Q: What does HSE06+D3 give for MgAl2GeO6 [P-3m1] (ε_biax = -2.4% in the (0001) plane)?
A: The calculated band-gap energy is 2.33 eV.

When CdTe (wurtzite, P63mc) is measured, the band gap is 1.53 eV (nanostructure, micro-photoluminescence).
Task: estimate the DFT (LDA) result for wurtzite CdTe [P6_3mc].
Answer: calculated band-gap energy 0.53 eV